Calculated properties

monoclinic KO3Cl, (010) facet, 8.4-Å-thick slab
functional: r2SCAN
calculated band gap: 5.65 eV
expt.: bulk KO3Cl (P21/m): band gap 8.0 eV (reflection and photoemission yield spectra)

tin disulfide (SnS2), ultrathin sheet
functional: HSE06
calculated band gap: 2.51 eV

tetragonal tin monoxide, ultrathin sheet, 2-layer
functional: vdW-DF-cx
calculated band gap: 1.07 eV
expt.: SnO (P4/nmm): optical gap 4.2 eV (nanostructure, 1 layer, electron energy-loss onset)

SiHfO4 (space group P4/nbm, no. 125)
functional: revPBE
calculated band gap: 4.14 eV
expt.: SiHfO4 (amorphous): band gap 6.0 eV